Simulation summary

[r²SCAN] orthorhombic NbIr₂Co [Amm2]: volume = 14.0 Å³/atom
[r²SCAN] rhombohedral Cu₈SF₆ [R3̄]: volume = 12.0 Å³/atom
[LDA] Fe3CoNi8 [C2/m]: density of states within about 0.4 eV of the Fermi level = 0.953 states/eV per atom, spin polarisation near the Fermi level = -48.57 %, largest spin moment on one atom = 2.699 μB
[HSEsol] tetragonal YAu₂Sn₂ [P4/nmm], in the YCu₂Sn₂ lattice: density of states within about 0.2 eV of the Fermi level = 0.277 states/eV per atom
[r²SCAN] Ca2ZrSnS6 [P21/c]: calculated smallest direct gap = 1.014 eV
[evGW@r2SCAN] monoclinic KTlO [C2/m], uniaxial strain ε = -1.2% along [010]: calculated smallest direct gap = 3.098 eV
[PBEsol+D3] monoclinic tetrabromostannane [C2/c], at p = 8 GPa: hole mass (harmonic mean over directions) = 0.437 m_e
[HSE06] Zn2LaBiO6 [R-3]: calculated band gap = 3.46 eV
[HSE06] LaCoSiP [P4/nmm], on the lattice of LaIrSiP: elastic constant C13 = 23.35 GPa, elastic constant C33 = 23.23 GPa, elastic constant C44 = 26.51 GPa, largest spin moment on one atom = 0.908 μB, Poisson's ratio (Hill average) = 0.169, longitudinal speed of sound in a polycrystal = 4.089 km/s
[PET-OMAD-S (machine-learned potential)] NbWB2 [P1], P1 order with 55% unlike pairs: volume = 10.7 Å³/atom
[r2SCAN+D3(BJ)] triclinic C₄₀H₆₀N₂O₆ [P1̄], at p = 1 GPa: volume = 7.4 Å³/atom [measured: C40H60N2O6 (P-1) at ambient pressure: volume = 8.25 Å³/atom (120 K, diffraction)]
[r²SCAN] Lu3NbO7 [Cmcm]: density = 8.827 g/cm³, mean distance to the nearest neighbour = 2.063 Å, lattice constant a = 10.36 Å, lattice constant b = 7.208 Å, lattice constant c = 7.354 Å, mean distance from the Lu site to its first shell of neighbours = 2.299 Å
[HSE06] monoclinic PdNb₂Te₆ [C2/m], uniaxial strain ε = -3% along [010]: calculated band gap = 0.00 eV
[HSE06+D3] rhombohedral C₃H₁₂AlN [R3m]: calculated band gap = 6.71 eV
[TPSSh] rhombohedral Ga₂B₂P₃Sb [R3m], +4.5% (0001) biaxial strain, out-of-plane dimension fixed: calculated band gap = 0.79 eV
[HSE06] Heusler ScPt₂Al: density of states within about 0.2 eV of the Fermi level = 0.336 states/eV per atom, mean Fermi velocity = 9.291 10⁵ m/s
[MACE-MPA-0 (machine-learned potential)] orthorhombic In₄S₂SeTe₃ [Imm2] (remark: without LO-TO splitting): highest zone-center phonon = 206 cm-1
[HSE06+D3(BJ)] alpha-Bi₂SeO₅ [Aem2]: calculated smallest direct gap = 4.134 eV
[SevenNet-0 (machine-learned potential)] tetragonal TiTaGe [I4/mmm]: formation energy = -0.47 eV/atom
[HSE06] monoclinic Ga₂SSeTe [Cm]: calculated band gap = 1.56 eV
[LDA] SnGe3O8 [C2/m], +1% uniaxial strain along [100]: calculated band gap = 1.20 eV
[PBEsol] tetragonal CoAuAgIn [I4̄m2], at p = 6 GPa: lattice constant a = 4.500 Å, lattice constant c = 6.085 Å, density = 12.90 g/cm³, mean distance to the nearest neighbour = 2.716 Å, shortest distance from In to its first shell of neighbours = 2.716 Å, longest distance from In to its first shell of neighbours = 3.182 Å
[rev-vdW-DF2] Sn2Ta2SSe7 [P3m1]: volume = 23.8 Å³/atom
[r²SCAN] Rb2ZnHgF6 [Fm-3m]: volume = 16.1 Å³/atom
[PBEsol] trigonal Nb₃Si₅C₈ [P3m1]: volume = 11.7 Å³/atom
[PET-MAD-S 1.6 (machine-learned potential)] tetragonal Ca₂MgAg₄Al₃ [P4̄m2]: bulk modulus = 60 GPa
[MACE-MPA-0 (machine-learned potential)] RbMg4P3 [R-3m]: lowest optical phonon at the zone centre (negative if imaginary) = 54.27 cm⁻¹
[HSE06@PBE] tetragonal Hf₂GeSiO₈ [I4̄]: calculated smallest direct gap = 6.744 eV
[PBEsol] Cu3AsTe4 [Pm]: formation energy = 0.04 eV/atom
[optPBE-vdW] trigonal Sn₂Zn₂TeSSe₂ [P3m1]: volume = 29.7 Å³/atom
[r2SCAN+rVV10] trigonal rhenium(VI) chloride [P3̄1m], ε_biax = +1% in the (0001) plane: lattice constant a = 5.980 Å, lattice constant c = 5.422 Å, density = 3.945 g/cm³, mean distance to the nearest neighbour = 2.285 Å, shortest distance from Re to its first shell of neighbours = 2.285 Å, longest distance from Re to its first shell of neighbours = 2.285 Å
[GW (G₀W₀@r2SCAN)] K2TaNbO6 [Cm], +2% uniaxial strain along [001], other dimensions held: calculated band gap = 3.57 eV [measured: unstrained KTa0.5Nb0.5O3 (alloy): band gap = 3.6 eV]